Computed values

Ti4NbN5 (C2/m), -2% uniaxial strain along [100]; PET-OMAD-S (machine-learned potential); volume: 9.5 Å³/atom
ordered WS1.25Se0.75 (P3m1); DFT-LDA; hole mass (harmonic mean over directions): 0.945 m_e
As2SeTe2 (R3m); PBE+D4; energy of formation: -0.04 eV/atom
chromium nitride (P6_3/mmc); MACE-MPA-0 (machine-learned potential); volume: 8.2 Å³/atom; vs measured: CrN (Fm-3m): volume = 8.92 Å³/atom (diffraction)
TlBr, sheet, +1.6% biaxial strain in its plane; DFT (PBE); electron affinity: 2.49 eV
Sr2ZrSnO6 (P4/mmm); CHGNet 0.3.0 (machine-learned potential); volume: 14.4 Å³/atom
Co2Ni2RuSi10 (I4mm); DFT (PBEsol); density of states within about 0.4 eV of the Fermi level: 0.290 states/eV per atom
KLaO6Sn2 (P4/mmm), (100) biaxial strain, ε = +0.8%; DFT (PBEsol); energy relative to the unstrained cell: 1.574 meV/atom; mean in-plane stress, positive in tension: 2.606 GPa